Simulation summary

NiAl$_2$In (P2/m), ε$_{biax}$ = +1.2% in the (001) plane; PBE; longest In–X distance (X = first-shell neighbor) 3.091 angstrom; out-of-plane strain ε$_⊥$ for the (001) orientation -0.717 %
cubic barium zirconate; r²SCAN; calculated VBM–CBM gap 3.7 eV; vs experiment: band gap = 5.0 eV (perovskite, powder, optical spectroscopy)
Pb$_3$SnSe$_4$ (P4/mmm); PBE; mean atomic volume 29 Å³ per atom
ordered Ba$_{0.5}$Ca$_{0.5}$SnO$_3$ (P4/mmm), same cell size and shape as SrCaSn$_2$O$_6$; PW91 (remark: doubtful); m$_h$* (harmonic average over directions) 1.061 m_0
TaGe$_2$ (tantalum digermanide) (I4/mmm), under 3 GPa pressure; PET-OMAD-S (machine-learned potential) (remark: without LO-TO splitting); ω$_{max}$(Γ) 220 cm-1
LiBaF$_3$ (lithium barium fluoride) (Pm$\bar{3}$m); SevenNet-0+D3(BJ) (machine-learned potential); bulk modulus 68 GPa; vs experiment: bulk modulus = 74.24 GPa (single crystal, 293 K, adiabatic, ultrasonic pulse)
ordered In$_{0.5}$Ga$_{0.5}$S$_{0.125}$Se$_{0.875}$ (P3m1), ε$_{biax}$ = -1.5% in the (0001) plane; r²SCAN+D3(BJ); length of lattice vector a 3.802 angstrom; c 33.24 angstrom; density 5.278 g/cc; ⟨d$_{NN}$⟩ 2.518 angstrom; shortest bond length from Se to its first coordination sphere 2.470 angstrom; longest Se–X distance (X = first-shell neighbor) 2.597 angstrom
chalcopyrite copper gallium telluride, ε$_{biax}$ = -0.8% in the (001) plane; r²SCAN+D3(BJ)-ATM; strain energy 0.914 meV per atom; average in-plane stress (tensile positive) -0.660 GPa
ordered Ge$_{0.5}$Si$_{2.5}$N$_4$ (R$\bar{3}$m), under 9 GPa pressure; AM05 (remark: doubtful); m$_h$* (harmonic average over directions) 1.013 m_0
Ta$_2$NbBiO$_{10}$ (Pm); PBE; E$_f$ -2.2 eV per atom
ordered Cd$_{0.5}$Hg$_{0.5}$S (P$\bar{4}$m2), under +6.75% shear between [110] and [001]; PBE+D3(BJ) (remark: without LO-TO splitting); ω$_{max}$(Γ) 276 cm-1
ordered W$_{0.75}$Mo$_{0.25}$O$_3$ (I4mm); rev-vdW-DF2; calculated VBM–CBM gap 0.3 eV
L12 TiAl3 (Pm-3m); PBEsol; Voigt-Reuss-Hill Poisson ratio ν$_{VRH}$ 0.227; polycrystalline P-wave velocity 7.808 km s⁻¹; transverse wave speed c$_T$ in a polycrystalline solid 4.638 km s⁻¹; Debye characteristic temperature from elastic data 614.7 K; vs experiment: TiAl3 (I4/mmm): Poisson's ratio = 0.18; TiAl3 (I4/mmm): Debye temperature = 681 K (single crystal, 295 K, from elastic constants, ultrasonic velocities)
HfSnO$_4$ (Pmma), ε$_{biax}$ = -1.5% in the (100) plane; r²SCAN; longest Sn–X distance (X = first-shell neighbor) 2.075 angstrom; out-of-plane strain ε$_⊥$ for the (100) orientation 1.073 %
ordered Al$_{0.5}$Ga$_{0.5}$BN$_2$ (Amm2), -1% [001] uniaxial strain; PBEsol (remark: without LO-TO splitting); ω$_{max}$(Γ) 942 cm-1
PbSnSSe (R3m); PET-OMAD-S (machine-learned potential); mean atomic volume 26 Å³ per atom
Pd$_2$Zn$_3$ (P4/mmm); LDA; softest optical mode frequency at q = 0 (negative if unstable) 47.40 cm-1
LiInPCl (R3m); HSE06; calculated VBM–CBM gap 1.7 eV
ordered Cd$_{0.8}$Hg$_{0.2}$Te (Imm2); Stillinger-Weber (force field); G$_{VRH}$ 18.73 GPa; Hill-averaged Young's modulus 49.00 GPa
galena (lead sulfide) (Fm$\bar{3}$m); PBE (remark: without LO-TO splitting); ω$_{max}$(Γ) 36 cm-1; vs experiment: highest zone-centre phonon = 65 cm⁻¹ (at 300 K)
AgCuAl (C2/m), -1.5% biaxial strain in the (001) plane; r²SCAN; density of states N(E) averaged over approximately E$_F$ ± 0.2 eV 0.234 states/eV per atom; average in-plane stress (tensile positive) -1.730 GPa
MnS (manganese sulfide) (Fm$\bar{3}$m); PET-OMat-S (machine-learned potential) (remark: not the ground state; without LO-TO splitting); ω$_{max}$(Γ) 259 cm-1; vs experiment: MnS (rock salt, Fm-3m): highest zone-centre phonon = 185 cm⁻¹ (infrared reflectance)
zinc-blende hafnium carbide (F$\bar{4}$3m); GW (G0W0@PBE) (remark: doubtful: the step to a band edge, which was taken from another method's bands, may not hold here); calculated min. direct gap 0.622 eV
TiNbCo$_4$ (F$\bar{4}$3m); LAK; density of states N(E) averaged over approximately E$_F$ ± 0.2 eV 1.411 states/eV per atom